Au₂Ti (I4/mmm, no. 139)
functional: mBEEF
net magnetic moment μ: 0.18 Bohr magnetons per atom

FeNi7 (Fm-3m)
functional: PBEsol+SOC
net magnetic moment μ: 0.87 Bohr magnetons per atom

Co2P2O7 (C2/m)
functional: optB88-vdW+U
net magnetic moment μ: 0.55 Bohr magnetons per atom

Ti4NbCo3 (P4/mmm)
functional: r2SCAN
net magnetic moment μ: 0.31 Bohr magnetons per atom

SnCuO₂ (P6₃/mmc, no. 194)
functional: LDA+SOC
net magnetic moment μ: 0.28 Bohr magnetons per atom

CoRhRu₂ (P2/m, no. 10), on the lattice of Ru2RhPt
functional: PBEsol
net magnetic moment μ: 0.25 Bohr magnetons per atom

Al₃Rh₂Mn (P4/mmm, no. 123), +1.5% biaxial strain in the (001) plane
functional: optB88-vdW
net magnetic moment μ: 0.33 Bohr magnetons per atom

CoCaS₂O₈ (C2/m, no. 12)
functional: r2SCAN+rVV10
net magnetic moment μ: 0.25 Bohr magnetons per atom

YCoF6 (R-3), on the lattice of InCoF6
functional: HSE06
net magnetic moment μ: 0.50 Bohr magnetons per atom

Cd₂RuTi₃ (P4/mmm, no. 123)
functional: r2SCAN+D3(BJ)
net magnetic moment μ: 0.03 Bohr magnetons per atom

CdVI₄ (C2/m, no. 12)
functional: vdW-DF2
net magnetic moment μ: 0.50 Bohr magnetons per atom

FeLiF₆ (P312, no. 149)
functional: PBEsol
net magnetic moment μ: 0.38 Bohr magnetons per atom

Pt₂FeZr (C2/m, no. 12)
functional: SCAN+rVV10
net magnetic moment μ: 0.54 Bohr magnetons per atom

Ga₂FeMn (P4/mmm, no. 123)
functional: r2SCAN
net magnetic moment μ: 1.41 Bohr magnetons per atom

MoVTe4 (P-6m2)
functional: HSE06
net magnetic moment μ: 0.17 Bohr magnetons per atom

Ir₃Fe (P4/mmm, no. 123), +2.4% biaxial strain in the (110) plane
functional: AM05
net magnetic moment μ: 0.00 Bohr magnetons per atom

Ni₄PdPt (F4̄3m, no. 216)
functional: r2SCAN
remark: doubtful
net magnetic moment μ: 0.57 Bohr magnetons per atom

Ir₇Fe (Fm3̄m, no. 225), at 15 GPa
functional: HISS
remark: not the ground state
net magnetic moment μ: 0.64 Bohr magnetons per atom

CrAuO₂ (R3̄m, no. 166), on the lattice of AuNiO2
functional: PBEsol
net magnetic moment μ: 0.75 Bohr magnetons per atom

Mn2RhGe (P4/mmm)
functional: HSE03
net magnetic moment μ: 2.07 Bohr magnetons per atom

WNiF₆ (R3̄, no. 148)
functional: r2SCAN+rVV10
net magnetic moment μ: 0.00 Bohr magnetons per atom

Sn₂Ni₂BaO₇ (I4/mmm, no. 139)
functional: PBEsol+SOC
remark: not the ground state
net magnetic moment μ: 0.32 Bohr magnetons per atom

ScNbFe4 (F-43m)
functional: PBEsol
net magnetic moment μ: 0.92 Bohr magnetons per atom
experiment: Sc0.5Nb0.5Fe2 (alloy, P63/mmc): saturation moment per atom = 0.1433 μB (4 K, magnetometry)

TiK₂H₅ (P4/mmm, no. 123)
functional: HSE06
net magnetic moment μ: 0.00 Bohr magnetons per atom

LiRuF6 (P312), +2.4% biaxial strain in the (0001) plane
functional: MS2
net magnetic moment μ: 0.38 Bohr magnetons per atom

VNbSc₂Si₂ (P4̄m2, no. 115)
functional: r2SCAN+D3(BJ)
remark: doubtful
net magnetic moment μ: 0.20 Bohr magnetons per atom

Pd₈CuCo (Cmmm, no. 65)
functional: PBEsol
net magnetic moment μ: 0.39 Bohr magnetons per atom

CoRhBaP₂ (I4̄m2, no. 119), on the lattice of BaRhCoAs2
functional: r2SCAN
net magnetic moment μ: 0.20 Bohr magnetons per atom

NaLiCoSnO4 (P2/m)
functional: HSE06
net magnetic moment μ: 0.38 Bohr magnetons per atom

Fe₂Sr₂OS₂Cl₂ (I4/mmm, no. 139)
functional: r2SCAN
net magnetic moment μ: 0.89 Bohr magnetons per atom

MnCo5Pt2 (I4/mmm)
functional: WC
net magnetic moment μ: 1.56 Bohr magnetons per atom

Fe₂Na₂OSe₂ (I4/mmm, no. 139)
functional: EV93
net magnetic moment μ: 1.14 Bohr magnetons per atom